Calculated properties

compound  symmetry  case  theory  remark  ionization potential [eV]  measured
CdHgS2  -  (11-20) film, about 8 Å thick  DFT (PBE)  -  5.8  -
rhombohedral SnHfO<sub>3</sub>  R-3  nanosheet, 2 layers  rev-vdW-DF2  -  5.2  -
rocksalt barium selenide  -  (001)-oriented surface, 16.4 Å film  HSE06@PBE  -  4.8  BaSe (cubic, Fm-3m): ionisation energy = 4.7 eV (298 K, photoelectric threshold)
GaAl<sub>5</sub>N<sub>6</sub>  -  (10-10) surface slab, about 9 Å thick ({11-20} on the underlying hexagonal axes), with Sc for the outermost Al  HSE06 hybrid DFT  -  4.5  -
ordered Cd₀.₅Mg₀.₅Cl₂  -  sheet  DFT-LDA  -  8.3  -
trigonal In<sub>2</sub>SeS  P3m1  nanosheet, 1 layer  HSE06@PBE  doubtful  6.8  -
monoclinic Hf<sub>3</sub>SSe<sub>3</sub>Te<sub>2</sub>  Cm  nanosheet, 1 layer  r²SCAN+D3(BJ)  -  5.1  -
orthorhombic Na<sub>2</sub>LiGaAs<sub>2</sub>  Cmce  (110)-oriented surface, 13.9 Å film  DFT (PBE)  -  4.1  -
Bi2Sb2SeTe5  Cm  sheet, 1 layer  HSE06 hybrid DFT  doubtful  5.4  -
cubic gallium(III) arsenide  -  (110)-oriented surface, 14.1 Å film  RPBE  -  4.8  ionisation energy = 5.5 eV (zinc blende, single crystal, (110) face, cleaved in UHV)
Al6As5P  Cm  (010) surface, 12.1 Å film  PBE+D3(BJ)  -  5.3  -
orthorhombic silver nitrite (AgNO<sub>2</sub>)  Imm2  nanosheet, 1 layer  LAK  -  6.6  -
wurtzite cadmium selenide  -  (10-10)-oriented surface, 7.6 Å film  HSE06 hybrid DFT  -  6.3  CdSe (P63mc): ionisation energy = 6.65 eV
BiAs<sub>2</sub>SbSe<sub>3</sub>Te<sub>3</sub>  -  nanosheet  DFT (PBEsol)  doubtful  5.3  -
SnS2  Fd-3m  (001) surface, 7.8 Å film  DFT (PBE)  -  5.8  SnS2 (2H polytype, hexagonal layered, P-3m1): ionisation energy = 6.44 eV (single crystal, (001) face, 300 K, XPS valence band and secondary electron cut-off)
rhombohedral MgZnO<sub>2</sub>  R-3m  (10-10)-oriented surface, 4.3 Å film  HSE06+D3(BJ)  -  5.0  -